Calculated properties

Calculations on Al4AuRh3 in P4/mmm with hybrid DFT (HSE06) yield a theoretical E_g of 0.00 eV. Calculations on CdPb3Se2Te2 in R3m with M06-SX yield a theoretical E_g of 1.19 eV. Calculations on As2In5NP2 in R3m ((0001) in-plane biaxial strain of -0.8%) with DFT (PBEsol) yield a theoretical E_g of 0.00 eV. Calculations on Cd2Mg2STe3 in Pmm2 with TASK yield a theoretical E_g of 2.70 eV. With HISS, we obtain for Ga4S4SeTe in Imm2 (constrained to the Al4S4TeSe lattice) a theoretical E_g of 3.37 eV. With r²SCAN+D3(BJ)+SOC, we obtain for Zn3WN4 in I-42m a theoretical E_g of 2.49 eV. In experiments on Zn3WN4 (Pmn21), the band gap is 4.0 eV (powder, diffuse reflectance). Calculations on Mg3Si2Zn in Pn-3m with DFT (PBEsol) yield a theoretical E_g of 0.00 eV. With DFT (PBEsol), we obtain for Al2InN3 in I-4m2 (under uniaxial strain of -1.5% in the [110] direction) a theoretical E_g of 1.69 eV. With r²SCAN+SOC, we obtain for AlAu3Zn2 in Cmmm (at 2.5 GPa) a theoretical E_g of 0.00 eV. Calculations on FScSe in C2/m ((001) in-plane biaxial strain of +2.25%) with PBEsol0 yield a theoretical E_g of 3.42 eV. Calculations on Ag2S2SeSiTeZn in Cm with DD-r²SCANH yield a theoretical E_g of 1.41 eV. Calculations on InSbTe3 in P21/m (constrained to the BiSbTe3 lattice) with DFT (PBEsol) (remark: doubtful: the gap is so narrow that the bands may be crossed or inverted) yield a theoretical E_g of 0.11 eV. Calculations on Al2BiP in I-42d ([001] axis strained by +3%, remaining dimensions unchanged) with hybrid DFT (HSE06) yield a theoretical E_g of 1.60 eV. With hybrid DFT (HSE06), we obtain for C3Mg2 in C2/m a theoretical E_g of 2.36 eV. With DFT (r2SCAN), we obtain for O5Ta2 in C2/m (at 12 GPa) a theoretical E_g of 2.69 eV. Experimentally, O5Ta2 (phase not stated) has a band gap of 4.0 eV (n-type). Calculations on BiF2SbSr2Zn2 in P4mm (constrained to the Ba2Zn2BiSbF2 lattice) with r²SCAN+rVV10+SOC (remark: doubtful: so small a gap may close between the k-points) yield a theoretical E_g of 0.03 eV. With GW (G0W0@HSE06), we obtain for Cd2HgSTe2 in Imm2 a theoretical E_g of 1.08 eV. Calculations on I4MgNb in R-3m with HSE06+D3(BJ) (remark: doubtful: a missing or small moment may come from starting with too little spin, or none) yield a theoretical E_g of 0.00 eV. Calculations on YSc3S6 in Cm with HSE06+D3(BJ) yield a theoretical E_g of 2.36 eV. Calculations on Lu2S3 in R-3 with hybrid DFT (HSE06) yield a theoretical E_g of 3.22 eV. When Lu2S3 (corundum, R-3c) is measured, the band gap is 3.18 eV. Calculations on Ga2Al2P3Sb in R3m (+2.25% shear strain between [0001] and [1-100]) with GW (G0W0@HSE06) yield a theoretical E_g of 1.24 eV. Calculations on AsBaHHg in P4/nmm with HSE03 (remark: doubtful: it relaxed to a cell whose proportions differ from the given one's by over 8%) yield a theoretical E_g of 0.00 eV. Calculations on Au2La2PSb in P3m1 with HISS yield a theoretical E_g of 0.00 eV. Calculations on Ag2F5Sc in Immm with DFT (r2SCAN) yield a theoretical E_g of 2.03 eV. Calculations on Al2Co3Mn in P4/mmm with PBEsol+DMFT yield a theoretical E_g of 0.00 eV. Calculations on PbSSeSn in R3m with hybrid DFT (HSE06) yield a theoretical E_g of 0.41 eV. Calculations on MgSe2Zn in R-3m with SG4 yield a theoretical E_g of 0.31 eV. With DFT (r2SCAN), we obtain for InSn in P4/mmm (at 1 GPa) a theoretical E_g of 0.00 eV. Experimentally, InSn (phase not stated) at ambient pressure has a band gap of 0 eV (a metal, no gap). With PBE0, we obtain for BeZnSeTe in R3m a theoretical E_g of 3.12 eV. With hybrid DFT (HSE06), we obtain for Sr2Au in Pnnm (+2.4% biaxial strain in the (010) plane) a theoretical E_g of 0.00 eV. With DFT (r2SCAN), we obtain for CdMg2Te4Zn in I-4 a theoretical E_g of 2.24 eV. Calculations on AlGaN2 in Cm with DFT (r2SCAN) yield a theoretical E_g of 3.47 eV.